{"formula": "iridium trioxide", "sg": "P6₃22", "xc": "r2SCAN", "cell volume per atom [A^3/atom]": 10.5}
{"formula": "CdZn4Se5", "sg": "R3m", "case": "on the lattice of CdZn4S5", "xc": "TPSSh", "calculated smallest valence-to-conduction band gap at the same k-point [eV]": 2.146, "measured": "Cd0.2Zn0.8Se (alloy, zincblende, F-43m): band gap 2.37 eV (film, 300 K, spectroscopic ellipsometry)"}